{"compound": "tetragonal PbSbO2I", "space_group": "I4mm", "experimental value": "PbSbO2I (alloy, I4/mmm): band gap = 2.48 eV (UV/Vis diffuse reflectance)", "method": "HSE06+D3", "calculated energy band gap [eV]": 2.23}
{"compound": "InSbTe4", "space_group": "C2/m", "method": "HSE06+D3", "calculated density [g/cm³]": 7.13, "energy relative to competing phases [meV/atom]": 83}